Calculated properties

ScHf3Ta2 [P-62m]
functional: MACE-MPA-0 (machine-learned potential)
volume: 20.9 Å³ per atom

SO3 [P21/c], [001], [010] shear strain component = +3%
functional: r2SCAN+D3(BJ)
energy relative to the unstrained cell: 0.306 meV/atom
shear stress: 0.255 GPa

ordered In0.25Al0.75P0.75As0.25 [Pmm2], under 4.5 GPa
functional: GFN1-xTB (tight binding)
volume: 21.3 Å³ per atom

Ni2MgSb [Fm-3m]
functional: r2SCAN meta-GGA
density of states within about 0.2 eV of the Fermi level: 0.402 states/eV per atom
mean Fermi velocity: 6.520 10⁵ m/s
Drude plasma energy (mean over directions): 5.722 eV
resistivity times mean free path, ρλ (mean over directions): 10.19 10⁻¹⁶ Ω m²

La7In [Fm-3m]
functional: DFT (PBEsol)
bulk modulus: 35 GPa

HfAuCu4 [F-43m], under 4 GPa
functional: WC
density of states within about 0.2 eV of the Fermi level: 0.523 states/eV per atom

SrPbSO6 [P312]
functional: DFT-LDA
lowest optical phonon at the zone centre (negative if imaginary): 58.85 cm⁻¹
mean electronic relative permittivity: 4.266
long-wavelength refractive index (mean over directions): 2.066

MoCo3 [Pmmn]
functional: AM05
net magnetic moment: 0.30 μB per atom

InAlBP3 [Cm], uniaxial strain ε = +1.2% along [010]
functional: HSE06 hybrid DFT
computed band gap: 1.29 eV

K [Im-3m], -1% (001) biaxial strain
functional: optPBE-vdW
density of states within about 0.2 eV of the Fermi level: 0.742 states/eV per atom
mean Fermi velocity: 8.255 10⁵ m/s
Drude plasma energy (mean over directions): 4.227 eV
Drude plasma energy (in the basal plane): 4.230 eV
Drude plasma energy (along c): 4.221 eV
resistivity times mean free path, ρλ (mean over directions): 21.81 10⁻¹⁶ Ω m²
experimental value: unstrained K (Im-3m): plasma energy 3.94 eV (from optical plasma edge, core polarisation neglected), plasma energy 3.9 eV

LuTi2Ga4 [I4/mmm]
functional: vdW-DF2
volume: 18.9 Å³ per atom

BaAu3Ag2 [P6/mmm]
functional: DFT (PBEsol)
remark: without LO-TO splitting
highest zone-center phonon frequency: 180 cm⁻¹

Ag2TlBiCl6 [R3], +1% (0001) biaxial strain
functional: r2SCAN+SOC
volume: 28.5 Å³ per atom

Al2SnSe [I-42d], +3% biaxial strain in (110), no Poisson relaxation
functional: r2SCAN meta-GGA
energy relative to the unstrained cell: 18.00 meV/atom
mean in-plane stress, positive in tension: 3.337 GPa

SnSiGe2 [Fmm2], +4.5% biaxial strain in the (010) plane, other dimensions held
functional: HSE06 hybrid DFT
computed band gap: 0.00 eV

Nb5Mo [Cmmm]
functional: HSE06 hybrid DFT
remark: doubtful: it relaxed to a cell whose proportions differ from the given one's by over 8%; without LO-TO splitting
highest zone-center phonon frequency: 245 cm⁻¹

WNbSi4 [P4/nmm]
functional: HSE06 hybrid DFT
volume: 13.9 Å³ per atom

ZnGa4As4S [R3m]
functional: AM05
mean electron effective mass: 0.05 electron masses

NaGeSb [P63mc], +1% (0001) biaxial strain
functional: r2SCAN meta-GGA
strain normal to the (0001) plane: -0.731 %

Zn2AuCu [P4/mmm]
functional: rev-vdW-DF2
computed band gap: 0.00 eV

ZrPd2Zn [I4/mmm]
functional: HSE06 hybrid DFT
volume: 16.1 Å³ per atom

In5AlP4As2 [P3m1], +0.8% (0001) biaxial strain
functional: DD-RSH-CAM
computed band gap: 1.23 eV

scheelite-type YVO4
functional: PBEsol+U
volume: 11.6 Å³ per atom
experimental value: YVO4 (I41/amd): volume 13.28 Å³/atom (diffraction)

Nb3C2 [R3m], on the lattice of Zr3C2
functional: HISS
computed band gap: 0.00 eV